Computed values

Formula  Symmetry  System  Functional  Remark  CBM effective mass [m0]  experimental value
delafossite CuAlO2  #166  -  PBEsol  -  0.68  -
KAs4O6I  #191  -  r²SCAN  -  0.38  -
GaBPSb  #156  -  PBEsol  -  0.37  -
NaNCO  R3m  -  PBEsol  -  0.65  -
fluorite CaF2  -  at 5 gigapascals  LDA  -  0.55  -
wurtzite AlN  P63mc  +2% biaxial strain in the (0001) plane, other dimensions held  LAK  -  0.31  -
cristobalite-type BPO4  -  +3% (100) biaxial strain  PBEsol+D3  -  1.17  -
wurtzite ZnS  -  +2% (0001) biaxial strain  revPBE+D3(BJ)  -  0.18  unstrained ZnS (P63mc): electron mass = 0.28 m_e (experimental value quoted from Madelung's 1992 compilation)
zinc-blende AlP  F-43m  at 6 GPa  PBEsol+D3  -  0.30  -
Ca3PbSe4  #221  -  PBEsol  -  0.14  -
half-Heusler ScNiSb  -  +1% biaxial strain parallel to (111), zero out-of-plane strain  PBEsol  doubtful: the gap is so narrow that the bands may be inverted  0.81  -
MgZnSe2  #156  +1% (0001) biaxial strain  PBEsol  -  0.13  -